Computed values

## hR6-CaSi2
DFT (LDA) results
volume per atom: 20.7 Å³ per atom
experimental value: CaSi2 (P-3m1): volume 22.25 Å³/atom (diffraction)

## BaSrTi2O6 (Cm), +1.5% biaxial strain in the (001) plane
PW91 results
computed minimum vertical band gap: 2.483 eV
experimental value: BaSrTi2O6 (alloy, Pm-3m): smallest direct gap 3.96 eV (film, optical transmittance)

## orthorhombic ordered YRe2Si0.5Ge0.5C (Amm2)
PET-OMAD-S (machine-learned potential) results
volume per atom: 15.5 Å³ per atom

## rhombohedral Ta3Ni4 (R-3)
PET-OMat-S (machine-learned potential) results
remark: without LO-TO splitting
highest optical phonon frequency at Γ: 242 cm⁻¹

## trigonal ordered MoS0.25Se1.75 (P3m1), -2% biaxial strain in the (0001) plane
r2SCAN+D3(BJ) results
computed VBM–CBM gap: 0.90 eV

## LaTe (Pm-3m)
DFT-r2SCAN results
longitudinal wave speed c_L in a polycrystal: 3.678 km/s
polycrystalline transverse sound velocity: 1.963 km/s
Debye temperature (elastic): 208.6 K
experimental value: LaTe (NaCl type, Fm-3m): Debye temperature 175 K (calorimetric, from specific heat at helium temperatures)

## orthorhombic Au3In (Pmmn)
DFT-PBE results
volume per atom: 19.3 Å³ per atom
experimental value: volume 17.98 Å³/atom (diffraction)

## monoclinic In6P5Sb (Cm), +0.5% uniaxial strain along [100]
GFN1-xTB (tight binding) results
volume per atom: 27.7 Å³ per atom